beta-gallium nitride | LDA | longitudinal wave velocity of the polycrystalline aggregate: 7.488 km/s | transverse sound velocity v_t of the polycrystalline aggregate: 4.227 km/s | Debye temperature derived from elastic moduli: 627.5 K [expt.: GaN (P63mc): longitudinal speed of sound 7.8 km/s (from the single-crystal elastic constants), transverse speed of sound 4.44 km/s (from the single-crystal elastic constants), Debye temperature 600 K (298 K)]
Cd2SSe in P3m1, biaxially strained by -3.6% in the (0001) plane | PBE+D3(BJ) | V/N: 25.7 Å^3/atom
orthorhombic perovskite magnesium metagermanate, biaxially strained by +0.5% in the (001) plane | LDA (remark: doubtful) | harmonic mean of the directional hole effective masses: 1.752 mₑ
Sc2GaAl3N6 in C2/m, C2/m order with 43% unlike pairs | PBE | length of lattice vector a: 9.481 Å | b-axis lattice constant: 4.330 Å | length of lattice vector c: 6.044 Å | crystallographic density D_x: 4.576 g/cm^3 | mean distance to the closest neighbouring atom: 2.071 Å
PrMn3C2 in P6/mmm | PBE (remark: doubtful) | E_f: -0.25 eV/atom
Sc3YIn2N6 in C2/m | PET-OMAD-S (machine-learned potential) | V/N: 12.2 Å^3/atom
Mg2CdZn3O6 in P3m1 | MACE-MPA-0 (machine-learned potential) | lowest ω_opt(Γ) (< 0 if imaginary): 40.54 cm⁻¹
SrPb in Cmcm, +2% uniaxial strain along [100] | LDA | electronic density of states near the Fermi level (within about 0.2 eV): 0.427 states/eV per atom | ⟨v_F⟩: 4.391 10⁵ m/s
In2Ga2AlAs5 in Cm, +1% uniaxial strain along [001] | GFN1-xTB (tight binding) (remark: doubtful: the reference from which the result counts may be unsound) | energy relative to the unstrained structure: -5.251 meV per atom
ZrSi3O8 in C2 | optB88-vdW (remark: doubtful) | harmonic mean of the directional hole effective masses: 3.972 mₑ
TlSe-type InGaSe2, biaxially strained by -1.5% in the (110) plane | PET-OMat-S (machine-learned potential) | energy relative to the unstrained structure: 2.193 meV per atom | direction-averaged in-plane stress σ_ip (positive for tension): -0.931 GPa
AlGa3P4 in P-43m, biaxially strained by -1.5% in the (001) plane | HSE06@PBE | computed energy band gap: 2.10 eV
MgZnO2 in P-4m2, -1.2% biaxial strain in the (001) plane | HSE06@PBE | computed energy band gap: 3.61 eV [expt.: MgZnO2 (alloy, P63mc): band gap 4.5 eV (film)]
SrZrGaSb in Amm2 | PBE | electronic density of states near the Fermi level (within about 0.2 eV): 0.652 states/eV per atom | ⟨v_F⟩: 3.418 10⁵ m/s
Zn4Se2TeS in Fmm2 | Stillinger-Weber (force field) | V/N: 23.5 Å^3/atom
alpha-sodium hydroxide, uniaxial strain ∥ [100]: -1.5% | HSEsol | computed energy band gap: 4.41 eV
Zr3AlN in Cmcm | PBE | length of lattice vector a: 3.369 Å | b-axis lattice constant: 11.57 Å | length of lattice vector c: 9.015 Å | crystallographic density D_x: 5.946 g/cm^3 | mean distance to the closest neighbouring atom: 2.399 Å | smallest first-neighbour distance of nitrogen: 2.265 Å [expt.: a = 3.369, b = 11.498, c = 8.982 Å (single crystal, single-crystal X-ray diffraction, on the paper's own axes)]
Ni9Al2Ge in P4/mmm, +2.25% biaxial strain parallel to (100), zero out-of-plane strain | PBEsol | net magnetization: 0.13 μB per atom
MnPS3 (manganese phosphorus trisulfide) in C2/m, uniaxial strain ∥ [010]: -1.5% | rev-vdW-DF2 | length of lattice vector a: 6.024 Å | b-axis lattice constant: 10.24 Å | length of lattice vector c: 6.718 Å | crystallographic density D_x: 3.059 g/cm^3 | mean distance to the closest neighbouring atom: 2.145 Å | smallest first-neighbour distance of phosphorus: 2.039 Å [expt.: MnPS3 (monoclinic layered, C2/m): a = 6.078, b = 10.533, c = 6.789 Å (single crystal, single-crystal XRD, on the paper's own axes)]
ZrSiCSn, 2D sheet | PBE | mean distance to the closest neighbouring atom: 2.173 Å | vertical distance between the top and bottom atoms: 4.880 Å | length of lattice vector a: 3.025 Å | b-axis lattice constant: 3.189 Å | mean bond length between the Zr site and its 6 nearest neighbours: 3.005 Å
TiNbMoSi6 in P2, +2.25% biaxial strain parallel to (001), zero out-of-plane strain | r2SCAN | computed energy band gap: 0.00 eV
BaCaRu2O6 in P4/mmm | MACE-MPA-0 (machine-learned potential) | arithmetic mean of the Voigt and Reuss shear moduli: 48.85 GPa | polycrystalline Young's modulus (Hill): 133.6 GPa | stiffness matrix element C11: 213.7 GPa | stiffness matrix element C12: 150.5 GPa | stiffness matrix element C13: 132.7 GPa | stiffness matrix element C33: 251.4 GPa
rutile CrO2 in P42/mnm, started as rutile | PBE | V/N: 9.7 Å^3/atom [expt.: volume 9.50 Å³/atom (diffraction)]
cubic aluminum phosphide, biaxially strained by +1.5% in the (001) plane | PBE (remark: without LO-TO splitting) | highest-frequency Γ mode without LO–TO splitting: 421 cm⁻¹ [expt.: unstrained AlP (F-43m): zone-centre TO phonon 13.2 THz]